## NiTi2 in Fm-3m
DFT (PBEsol) results
volume: 16.0 Å³ per atom
measured: NiTi2 (Fd-3m): volume = 14.94 Å³/atom (diffraction)

## ordered Mg0.5Cd0.5Co2O3 in Cm
DFT (PBEsol) results
remark: not the ground state
density of states N(E) averaged over approximately E_F ± 0.4 eV: 0.696 states/eV per atom
degree of spin polarisation around E_F: -86.87 %
maximum local spin moment: 2.556 μB

## HfZrSi2O8 in P-4m2
DFT (PBEsol) results
volume: 11.3 Å³ per atom

## Ti3AlB in Pm-3m
MS2 results
computed energy gap: 0.00 eV